r2SCAN predicts that TiMo₄Co in C2/m, No. 12 (on the lattice of TiMo4Al) has a net magnetic moment μ of 0.34 μ_B/atom. rVV10 predicts that MnMoO₄ in C2/c, No. 15 (remark: not the ground state; without LO-TO splitting) has a highest phonon wavenumber at q = 0 (without LO–TO splitting) of 810 cm^-1. As measured, MnMoO4 (C2/m) has a highest zone-centre phonon of 944 cm⁻¹ (powder, Raman spectroscopy). HSEsol predicts that NiCuAl in Imma, No. 74 (at 4.5 GPa) has a cell volume per atom of 11.8 A^3/atom. HSE06 predicts that Cu₄Sn in R3̄m, No. 166 has a formation enthalpy of 0.25 eV per atom. PET-OMAD-S (machine-learned potential) gives rock-salt HgS in Fm-3m a total energy with respect to the R3m structure of 114.0 meV atom⁻¹. PBEsol predicts that Nb2CoAl4 in Cm (spins alternating (001) planes) has a mean density of states in a window of roughly ±0.4 eV centred on EF of 0.603 states/eV per atom, a maximum spin magnetic moment on a single atom of 0.372 Bohr magnetons and an energy difference ΔE relative to the calculation started from ferromagnetic (FM) order of -0.31 meV per Co atom. r2SCAN+rVV10 predicts that C₆H₃Cl₃ in C2/c, No. 15 (at 4 GPa) has a computed band gap Eg of 3.25 eV. r2SCAN gives WMnFeGa in P4₂22, No. 93 (at 15 GPa) a cell volume per atom of 11.9 A^3/atom. LDA gives TaTiCo₃Cu in R3m, No. 160 (remark: doubtful: it includes the strain energy of another functional's geometry) a formation enthalpy of -0.22 eV per atom. r2SCAN+D3(BJ) gives LaF₂I in R3̄m, No. 166 (+3% biaxial strain in the (0001) plane) a cell volume per atom of 23.1 A^3/atom. PBEsol gives Nb3Co2Cu in P4/mmm (remark: without LO-TO splitting) a highest phonon wavenumber at q = 0 (without LO–TO splitting) of 240 cm^-1. PBEsol+SOC gives Cr₂Co in Fd3̄m, No. 227 a mean density of states in a window of roughly ±0.2 eV centred on EF of 1.075 states/eV per atom.